We ran DFT-r2SCAN on PtBaGe<sub>2</sub>Sb (I4mm) and found that its cell volume per atom is 24 A^3/atom.
When BeNaP (P4/nmm) is calculated with DFT-r2SCAN, the cell volume per atom is 16 A^3/atom.
We ran r2SCAN+rVV10 on NiMnS2 (R3m) and found that its cell volume per atom is 18 A^3/atom.
We ran DFT-r2SCAN on CuGaI4 (I-4) and found that its cell volume per atom is 38 A^3/atom. In the lab, it shows a volume of 35.91 Å³/atom (diffraction).